* Cu2SnS3 [Cc], at 9 GPa: hybrid DFT (HSE06) average volume per atom 18.3 A^3/atom [expt.: Cu2SnS3 (Cc) at ambient pressure: volume 20.06 Å³/atom (293 K, diffraction)]
* La2Hf2O7 [C2/m]: TM average volume per atom 17.8 A^3/atom
* CaZnSi [I41md]: N12 average volume per atom 20.0 A^3/atom
* MoRuAu [I4mm]: DFT (PBEsol) average volume per atom 15.4 A^3/atom
* ScHfZr2 [P4/mmm]: mBEEF average volume per atom 22.7 A^3/atom
* cadmium metatantalate (CdTa2O6) [Imm2]: hybrid DFT (HSE06) average volume per atom 12.8 A^3/atom
* InGa6N5As2 [R3m]: PET-MAD-S 1.6 (machine-learned potential) average volume per atom 14.7 A^3/atom
* ZnAl6SnN8 [P-42m]: PET-OMat-S (machine-learned potential) average volume per atom 11.4 A^3/atom
* SnGeSi6 [Cm]: SG4 average volume per atom 21.7 A^3/atom
* Al4PAs2Sb [I-4]: r2SCANh average volume per atom 23.6 A^3/atom
* Cu2NiSiSe2Te2 [C2]: DFT-LDA average volume per atom 21.7 A^3/atom
* barium zinc tungstate (Ba2ZnWO6) [Fm-3m]: BEEF-vdW average volume per atom 14.0 A^3/atom [expt.: volume 13.37 Å³/atom (diffraction)]
* barium orthothiophosphate (Ba3P2S8) [R-3m]: DFT (PBEsol) average volume per atom 24.4 A^3/atom
* Cd3BeN2O [P4/mmm]: DFT (r2SCAN) average volume per atom 13.0 A^3/atom
* Rb2SrPb2Se4 [C2/m]: DFT (r2SCAN) average volume per atom 35.0 A^3/atom
* ZrTa3O6 [R-3]: DFT (PBEsol) average volume per atom 13.8 A^3/atom
* Cu2SiS3 [Imm2], -1.5% biaxial strain in the (010) plane: MS0 average volume per atom 17.1 A^3/atom
* La3YNi4 [Cm]: HSEsol average volume per atom 21.2 A^3/atom
* Ca2Au2SeTeF2 [P4mm]: DFT-LDA average volume per atom 18.2 A^3/atom
* Ge3Bi2SeTe5 [R3m]: rVV10 average volume per atom 31.4 A^3/atom
* Na2LaAgI6 [P-3m1]: DFT (r2SCAN) average volume per atom 58.2 A^3/atom
* MgHgTe2 [P3m1], at 3 GPa: WC average volume per atom 31.8 A^3/atom
* GaAlBP3 [P3m1], +1.5% biaxial strain in the (0001) plane: DFT (PBEsol) average volume per atom 17.7 A^3/atom
* Hg4Se2STe [Pm]: mBEEF average volume per atom 30.1 A^3/atom
* NiCuTe [F-43m], -1% biaxial strain in the (001) plane: DFT (PBEsol) average volume per atom 16.0 A^3/atom
* MgGa2Ge [P4/mmm]: DFT (r2SCAN) (remark: doubtful: it relaxed to a cell whose proportions differ from the given one's by over 8%) average volume per atom 18.1 A^3/atom
* CsTl2I3 [P-3m1]: rSCAN average volume per atom 48.5 A^3/atom
* Co3Al2Ge2 [Immm], +0.5% biaxial strain in the (100) plane: DFT (r2SCAN) average volume per atom 12.8 A^3/atom
* GaAlB2P4 [Pm], -2.4% biaxial strain in the (100) plane: BLYP average volume per atom 16.2 A^3/atom
* Ca2LaN2 [R-3m]: r2SCAN+rVV10 average volume per atom 22.0 A^3/atom
* BaLaCd2Zn2 [P-3m1]: BLYP average volume per atom 29.4 A^3/atom
* Ge5C3 [R3m]: MACE-MPA-0 (machine-learned potential) average volume per atom 15.9 A^3/atom